At the a Pourbaix diagram (r2SCAN, with tabulated energies of ions and oxides) level, BaPbO3 (Imma) (pH: 7) shows an aqueous decomposition free energy ΔG_pbx at 1.6 V and pH 7 of 0.25 eV/atom, an atomic fraction lost to dissolution or gas evolution at pH 7 and 1.6 V (excluding O and H) of 50 % and a volume of oxygen-bearing solid decomposition products relative to the original volume at 1.6 V and pH 7 of 0.5.